rhombohedral Ge3Si3N8 (R3), (10-10) plane strained biaxially by -1.6%; PBE; computed minimum direct band gap 3.312 eV
rhombohedral CdZnSe2 (R3m); WC; computed minimum direct band gap 0.596 eV [lab value: CdZnSe2 (alloy, F-43m): band gap = 2.1 eV (experimental value quoted from Adachi's 2009 compilation)]
inverse spinel Mg2SnO4 (Imma); HSE06@PBE; computed minimum direct band gap 4.173 eV
cubic InI (Fm-3m); PBE; computed minimum direct band gap 1.310 eV
Hf3ZrSe8, free-standing 2D crystal; HSE03; computed minimum direct band gap 1.077 eV
zinc-blende InN; HSE06; computed minimum direct band gap 0.351 eV [lab value: band gap = 0.61 eV (zincblende, direct)]
Ca2AuN (Fm-3m); GW (G₀W₀@PBE); computed minimum direct band gap 0.500 eV
ScB5P6 (P-62m), at 2 GPa; GFN1-xTB (tight binding); computed minimum direct band gap 0.269 eV